DFT-PBE gives Rh$_6$PbGe [P-6m2] an average volume per atom of 15.3 Å³ per atom.
DFT-PBE predicts that GaBAs$_2$ [R3m] (at 6 GPa) has an average volume per atom of 17.7 Å³ per atom.
DFT-PBEsol gives ordered W$_{0.875}$Mo$_{0.125}$ [P-4m2] an average volume per atom of 15.9 Å³ per atom.
DFT-PBEsol predicts that ordered GaP$_{0.5}$As$_{0.5}$ [Cm] has an average volume per atom of 21.3 Å³ per atom.
DFT-PBEsol predicts that SrFe$_2$As$_2$ [I4/mmm] has an average volume per atom of 17.3 Å³ per atom. Experiment gives it a volume of 19.04 Å³/atom (diffraction).
DFT-PBEsol gives HfCoSi [F-43m] ((110)-plane biaxial strain: -0.75%) an average volume per atom of 15.5 Å³ per atom.
DFT-r2SCAN gives ZnAl$_2$ [P-3m1] ((0001)-plane biaxial strain: -3%) (remark: doubtful: the k-mesh, or the interpolation on it, may be too coarse) an average volume per atom of 15.0 Å³ per atom.
DFT-PBEsol gives ordered Cs$_{0.5}$Li$_{0.5}$CuCl$_3$ [I-4m2] (at 1.5 GPa) an average volume per atom of 21.5 Å³ per atom.